Fe3Pt6MnNi2 (C2/m)
functional: HSE06
remark: not the ground state
cell volume per atom: 14 Å^3/atom

Ta2NbAsP2 (Cc)
functional: PET-MAD-S 1.6 (machine-learned potential)
cell volume per atom: 16 Å^3/atom

ordered Al1.5In0.5S2Se (Cm, no. 8)
functional: r²SCAN
cell volume per atom: 26 Å^3/atom

ordered Ga0.5Al0.5N (Pmc2_1, no. 26), -1% biaxial strain parallel to (001)
functional: r²SCAN
cell volume per atom: 11 Å^3/atom

Ti3IrCuIn3 (P-6, no. 174)
functional: HSE06
cell volume per atom: 18 Å^3/atom

TiN
functional: r²SCAN-L
cell volume per atom: 10 Å^3/atom
expt.: volume 9.49 Å³/atom (diffraction)

ordered MgZn0.5Cd0.5PtO4 (Imm2, no. 44)
functional: AM05
cell volume per atom: 12 Å^3/atom

Zr2Se (P-3m1)
functional: GFN1-xTB (tight binding)
cell volume per atom: 27 Å^3/atom
expt.: Zr2Se (Pnnm): volume 19.98 Å³/atom (diffraction)

SrZnInCdGa (C2, no. 5)
functional: HSE06
cell volume per atom: 24 Å^3/atom

YMn2Sn2 (Fmmm)
functional: r²SCAN
remark: doubtful: the cells may be in different spin or electronic states, so their differences needn't come from the stated change
cell volume per atom: 23 Å^3/atom

Pd9In2Sn (P-3m1, no. 164)
functional: HISS
cell volume per atom: 16 Å^3/atom

WTaAl2 (Cmmm, no. 65)
functional: r²SCAN
cell volume per atom: 16 Å^3/atom

ordered Al0.5Ga0.5PO4 (C2, no. 5)
functional: BEEF-vdW
cell volume per atom: 15 Å^3/atom

Au5Ag (Cmmm, no. 65), under uniaxial strain of +1% in the [010] direction
functional: PET-OMAD-S (machine-learned potential)
cell volume per atom: 17 Å^3/atom

BS (Fmm2, no. 42)
functional: rev-vdW-DF2
cell volume per atom: 14 Å^3/atom

La2CuAgGe2 (P-6m2, no. 187)
functional: r²SCAN
cell volume per atom: 23 Å^3/atom